Simulation summary

When an ultrathin sheet of Pd5 Se2 Sn1 is calculated with r2SCAN meta-GGA, the a-axis length is 4.010 Å and the distance between the outermost atomic planes is 6.934 Å.
When N at the O position (NO) (next to 2 Nb) in Ba3 Na1 Nb2 O9 [P-3m1] (1 in 18) is calculated with r2SCAN meta-GGA, the a-axis length is 5.920 Å, the c-axis length is 7.284 Å, the average bond length at the dopant site (2 nearest neighbors) is 2.211 Å and the volume change per atom is 1.068 %.
When In2 Te1 [P-3m1] is calculated with r2SCAN meta-GGA, the a-axis length is 4.388 Å and the c-axis length is 5.586 Å.
We ran r2SCAN meta-GGA on Li substituting for Mg (next to 1 Au, 8 Mg and 3 Pt) in Mg7Pt2Au2 [Imm2] (7.14% Li) and found that its a-axis length is 4.297 Å, its lattice constant b is 12.42 Å, its c-axis length is 7.371 Å, its average bond length at the dopant site (12 nearest neighbors) is 2.890 Å and its volume change per atom is -1.564 %.
We ran r2SCAN meta-GGA on W at the Al position (WAl) in zinc-blende AlSb (1 in 27) and found that its a-axis length is 6.180 Å, its average bond length at the dopant site (4 nearest neighbors) is 2.653 Å and its volume change per atom is 0.126 %.
We ran r2SCAN meta-GGA on Hf at the Nb position (HfNb) in Cr1 N1 Nb1 [P4/nmm] (1 in 8) and found that its a-axis length is 3.018 Å, its c-axis length is 7.371 Å, its average bond length at the dopant site (5 nearest neighbors) is 2.193 Å and its volume change per atom is 0.778 %.
We ran r2SCAN meta-GGA on Li at a substitutional site (LiGe) (site 2 of 2) in 4H-Ge (1.39% Li) and found that its a-axis length is 3.997 Å, its c-axis length is 13.20 Å, its average bond length at the dopant site (4 nearest neighbors) is 2.442 Å and its volume change per atom is 0.084 %.
We ran r2SCAN meta-GGA on Pd2AuGa2 [P4/mbm] and found that its a-axis length is 7.119 Å, its c-axis length is 3.033 Å, its density is 11.86 g cm⁻³, its average nearest-neighbour interatomic distance is 2.599 Å and its minimum interatomic distance is 2.566 Å.
We ran r2SCAN meta-GGA on Ba2 La2 Ni1 O12 Te2 [R-3] and found that its a-axis length is 5.697 Å and its c-axis length is 27.68 Å. In the lab, it shows a = 5.668 Å (12 K, powder neutron diffraction).
When Si3Ge2Sn [Pm] is calculated with r2SCAN meta-GGA, the a-axis length is 6.977 Å, the lattice constant b is 4.031 Å and the c-axis length is 9.913 Å.
When Pb at the Sn position (PbSn) in chalcopyrite-type ZnSnP2 (1 in 10) is calculated with HSE06 hybrid DFT, the a-axis length is 5.677 Å, the c-axis length is 11.37 Å, the average bond length at the dopant site (4 nearest neighbors) is 2.588 Å and the volume change per atom is 0.506 %.
We ran r2SCAN meta-GGA on Au1 Bi2 Ni1 [P-3m1] and found that its a-axis length is 4.359 Å and its c-axis length is 5.456 Å.